First-principles data

According to PBEsol, PbCdSSe (space group Cm) (lattice parameters set to PbHgSSe values) has a harmonic mean of the directional hole effective masses of 0.313 m_e.
At the EAM (force field) level, Fe3Co6Ni2Pd4 intermetallic (space group P1) shows a G_H of 50.65 GPa, a modulus of elasticity (Hill average) of 137.4 GPa, a total energy with respect to the Cm configuration with 67% unlike-atom pairs of -0.146 meV per atom, a ν (Hill average) of 0.357, a polycrystalline longitudinal sound velocity of 4.886 km/s and a S-wave velocity of the polycrystalline material of 2.305 km/s.
According to MS-B86bl, Sb6MoO12 (space group R-3) has a theoretical E_g (direct) of 2.298 eV.
At the optPBE-vdW level, In2Al4Sb3As3 (space group P3m1) shows a theoretical band gap E_g of 0.00 eV.
At the PBE0 level, Cd3MgS2Te2 (space group Pmm2) shows a theoretical band gap E_g of 2.44 eV.
Experiment gives unstrained SiO2 (amorphous, fused silica) a band gap of 8.9 eV. At the r2SCAN level, SiO2 (space group P212121) (biaxially strained by +0.5% in the (001) plane) shows a theoretical band gap E_g of 6.20 eV.
According to HSE06, Y3TaS7 (yttrium tantalum sulfide) (space group Cmcm) has a theoretical band gap E_g of 1.57 eV.
At the SOGGA level, YMnFeSi2 (yttrium manganese iron silicide) (space group F222) (under an applied pressure of 3 GPa) shows a density of states within about 0.4 eV of the Fermi energy of 0.738 states/eV per atom, a near-E_F spin polarization of -35.26 % and a largest atomic spin magnetic moment of 1.899 Bohr magnetons.
At the mBEEF level, Sc4Sb2PS (space group P4/mmm) shows a formation enthalpy of -1.32 eV/atom.
At the r2SCAN level, PtLi intermetallic (space group Pmmn) shows a density of states within about 0.2 eV of the Fermi energy of 0.516 states/eV per atom and a mean Fermi speed of 4.761 10⁵ m/s.
According to LDA, CTe2 (space group Pbcn) has a harmonic mean of the directional hole effective masses of 0.248 m_e.
Experiment gives HgS (P3221) a volume of 23.55 Å³/atom (diffraction). At the LDA level, cinnabar (HgS) (space group P3221) shows a V/N of 21.2 Å3/atom.